cubic Al2 Co1 Ru1 (Fm-3m) (uniaxially strained by -2.4% along [111], zero transverse strain) was studied in PET-OMat-S (machine-learned potential) (remark: without LO-TO splitting), where its highest zone-center phonon frequency equals 369 cm-1. Within PET-OMAD-S (machine-learned potential), monoclinic Cu7 In3 (C2) ([010] axis strained uniaxially by -1%) is found to have an energy relative to the unstrained cell of 0.499 meV/atom and a uniaxial stress, positive in tension of -0.998 GPa. Within DFT (PBEsol), La2CoCuSb4 (P-4m2) (-0.75% biaxial strain in the (001) plane) is found to have a strain normal to the (001) plane of 0.847 %. B1 GdN (under 12 GPa pressure) was studied in WC, where its density of states within about 0.2 eV of the Fermi level equals 0.086 states/eV per atom, its spin polarisation near the Fermi level equals 48.97 % and its largest spin moment on one atom equals 6.945 μB. Measurements on GdN (Fm-3m) find an ordered moment of 7 μB (film, 79.4 nm, for Gd, SQUID saturation magnetisation). B4 MgO (under 3 GPa pressure) was studied in PBEsol+D3, where its computed band gap equals 3.37 eV. Experimentally, MgO (rock salt, Fm-3m) at ambient pressure has a band gap of 7.7 eV. Within DFT (PBE), monoclinic Ag2 O2 Pb1 (C2/c) ((001)-plane biaxial strain: +3%, cell clamped out of plane) is found to have a computed band gap of 1.55 eV. Within DFT (PBEsol), monoclinic Co7 Cu1 Ta4 (C2/m) (biaxial ε_∥ = +0.5%, (100) plane) is found to have a computed band gap of 0.00 eV. Within optB86b-vdW, monoclinic ordered ThSbSe0.5S0.5 (P21/m) (under 3 GPa pressure) is found to have a density of states within about 0.4 eV of the Fermi level of 0.580 states/eV per atom.